Compound	Space group	System	lab value	Functional	Remark	Result
monoclinic SnPtS₄	C2/m	biaxially strained by +1% in the (100) plane	-	PBE+D3(BJ)	-	first-shell S bond distance (max.) 2.588 angstrom; relative change in the (100) interplanar spacing -1.447 %
cubic CuV₂S₄	Fd3̄m	-3% biaxial (110) strain at constant perpendicular cell length	unstrained CuV2S4 (spinel, Fd-3m): band gap = 0 eV (a metal, no gap)	GGA-PBEsol	doubtful	theoretical bandgap energy 0.00 eV
cubic perovskite YAlO3	Pm-3m	-	YAlO3 (P63/mmc): volume = 12.34 Å³/atom (diffraction)	AM05	-	average volume per atom 9.9 Å3/atom
BiI	F-43m	-	BiI (C2/m): formation enthalpy = -13.33 kcal/mol, or -0.289 eV/atom (298 K)	DFT-LDA	doubtful: it includes the strain energy of another functional's geometry	formation energy from the elements 0.37 eV per atom
Hg3Zn	Pm-3m	-	-	PET-OMat-S (machine-learned potential)	-	average volume per atom 26.7 Å3/atom
orthorhombic W₂O₃S₃	Cmm2	at 4 GPa	-	GGA-PBEsol	doubtful	electronic DOS in a window of about ±0.2 eV centered on the Fermi energy 0.157 states/eV per atom
CaCO3	Pnma	+2% uniaxial strain along [001], other dimensions held	-	GGA-PBE	doubtful	harmonic mean of the directional hole effective masses 2.886 m0
hexagonal TmCoAs	P6₃/mmc	-	-	GGA-PBE	-	formation energy from the elements -0.84 eV per atom
orthorhombic FeMnB₂	Amm2	-	-	r²SCAN	-	electronic DOS in a window of about ±0.2 eV centered on the Fermi energy 0.405 states/eV per atom; Fermi-surface average of vF 4.018 10⁵ m/s; degree of spin polarisation around EF -15.19 %; maximum local spin moment 2.502 μB
CaGa2H2	P-3m1	-	-	LAK	-	electronic DOS in a window of about ±0.2 eV centered on the Fermi energy 0.043 states/eV per atom
monoclinic Ti₃VO₈	C2/m	+3% uniaxial strain parallel to [010]	-	GGA-PBEsol	-	a 9.049 angstrom; length of lattice vector b 5.997 angstrom; unit-cell edge length c 4.520 angstrom; theoretical density 4.368 g/cm3; avg. NN distance rNN 1.932 angstrom; shortest Ti–X distance (X in the first shell) 1.947 angstrom
trigonal YScInN₃	P3m1	under +1.2% shear between [112̄0] and [0001]	-	HSEsol	-	theoretical lowest direct bandgap 3.140 eV